Task: estimate the DFT (PBE) result for InSc7N8 in C2/m.
Answer: mean atomic volume 11.7 Å³/atom

Task: estimate the DFT (PBEsol) result for SiO2 in Ima2 ((001) plane strained biaxially by -1.6%).
Answer: mean atomic volume 17.6 Å³/atom
Measurements on unstrained SiO2 (P3221) find a volume of 12.55 Å³/atom (diffraction).

Q: What does PET-MAD-S 1.6+D3(BJ) (machine-learned potential) give for ZnMgAsI in P3m1?
A: The frequency of the lowest Γ-point optical mode (negative values denote imaginary frequencies) is 31.88 1/cm.

Task: estimate the DFT (PBEsol) result for BaNCTeCl in P21/m.
Answer: computed direct gap E_g,dir 2.652 eV

Task: estimate the rSCAN result for CoCs3Br5 in I4/mcm ((001) plane strained biaxially by +2%).
Answer: maximum local spin moment 2.460 Bohr magnetons

Task: estimate the DFT (PBEsol) result for Al3In4P3As4 in R3m ((0001) plane strained biaxially by -0.5%).
Answer: (0001) out-of-plane strain 0.290 %

Q: What does LAK give for TaVCSi in R3m (uniaxially strained by +2% along [0001])?
A: The computed VBM–CBM gap is 0.00 eV.

Task: estimate the r2SCAN meta-GGA result for Hf2NbN3 in I4/mmm (+1.2% uniaxial strain along [001]).
Answer: average transverse strain -0.186 %

Q: What does PET-MAD-S 1.6 (machine-learned potential) give for K2NiF4-type SnSr2O4 in I4/mmm ((001) plane strained biaxially by -1.5%)?
A: The strain energy is 5.136 meV/atom and the mean biaxial stress (tension positive) is -3.844 GPa.

Q: What does MACE-MPA-0 (machine-learned potential) give for HfTiSe4 in P21/m?
A: The frequency of the lowest Γ-point optical mode (negative values denote imaginary frequencies) is 53.88 1/cm.

Q: What does r2SCAN meta-GGA give for SnSb in P6/mmm (at a pressure of 6 GPa)?
A: The mean atomic volume is 25.8 Å³/atom.
In the lab, SnSb (Fm-3m) at ambient pressure shows a volume of 28.79 Å³/atom (diffraction).

Task: estimate the r2SCAN meta-GGA result for Al2Rh in P4/mmm.
Answer: DOS near E_F (about ±0.2 eV) 0.383 states/eV per atom and average band velocity magnitude at E_F 7.625 10⁵ m/s

Task: estimate the DFT (PBE) result for Nd2SbO2 in I4/mmm ((110) in-plane biaxial strain of +2%, no out-of-plane cell relaxation).
Answer: spin polarisation of the electronic states near the Fermi level 91.27 %, maximum local spin moment 2.920 Bohr magnetons and mean biaxial stress (tension positive) 2.153 GPa

Q: What does DFT (PBE) give for GeSnBr2I2 in R3m (uniaxially strained by +1.2% along [1-100]) (remark: doubtful)?
A: The harmonic mean of the directional hole effective masses is 2.164 m₀.

Task: estimate the DFT (PBEsol) result for HfZrSiGeO8 in Imm2.
Answer: harmonic mean of the directional hole effective masses 1.616 m₀

Task: estimate the SevenNet-0+D3(BJ) (machine-learned potential) result for CdS in P63mc (on the lattice of CdSe).
Answer: modulus of rigidity (Hill average) 17.34 GPa, E_VRH 43.59 GPa, C11 54.70 GPa, C12 20.89 GPa, C13 14.52 GPa and C33 59.65 GPa
When unstrained CdS (P63mc) is measured, the Young's modulus is 45 GPa and the C11 is 90.7 GPa. When unstrained CdS (greenockite, P63mc) is measured, the C12 is 54 GPa (single crystal, 298 K). When unstrained CdS (hexagonal, P63mc) is measured, the shear modulus is 15 GPa (293 K, polycrystal average from single-crystal data), the C13 is 46.2 GPa (single crystal) and the C33 is 93.8 GPa (single crystal, constant electric field).

Task: estimate the DFT-LDA result for TlP in Pm-3m.
Answer: DOS near E_F (about ±0.2 eV) 0.609 states/eV per atom

Task: estimate the LDA+U result for Rh2MnO4 in Fd-3m.
Answer: magnetic moment per atom 0.00 Bohr magnetons per atom

Q: What does r2SCAN meta-GGA give for HfGe3O8 in Cmmm ((001) plane strained biaxially by -3.6%)?
A: The computed direct gap E_g,dir is 3.019 eV.

Q: What does AM05 give for Ru2SrBaO6 in Imm2?
A: The magnetic moment per atom is 0.23 Bohr magnetons per atom.

Task: estimate the DFT (PBE) result for WNbSi4 in P21/m ((001) in-plane biaxial strain of +2.4%, no out-of-plane cell relaxation).
Answer: DOS near E_F (about ±0.4 eV) 0.269 states/eV per atom

Task: estimate the DFT (PBEsol) result for Sc3InN4 in R-3m (-3% uniaxial strain along [0001]).
Answer: mean atomic volume 11.3 Å³/atom

Q: What does DFT (PBE) give for TiW in Cmmm?
A: The DOS near E_F (about ±0.2 eV) is 1.400 states/eV per atom and the average band velocity magnitude at E_F is 4.047 10⁵ m/s.

Q: What does MACE-MPA-0 (machine-learned potential) give for Si4CSn3 in Pm (uniaxially strained by +2.4% along [100])?
A: The strain energy is 1.977 meV/atom and the uniaxial normal stress (compression negative) is 1.202 GPa.